PBE+D3 run on cubic ZnO [F-43m] finished: cell volume per atom = 12 Å3/atom; vs lab value: ZnO (P63mc): volume = 11.90 Å³/atom (293 K, diffraction)
DFT (PBEsol) run on cubic CoTiLa2S6 [Fm-3m] finished: cell volume per atom = 19 Å3/atom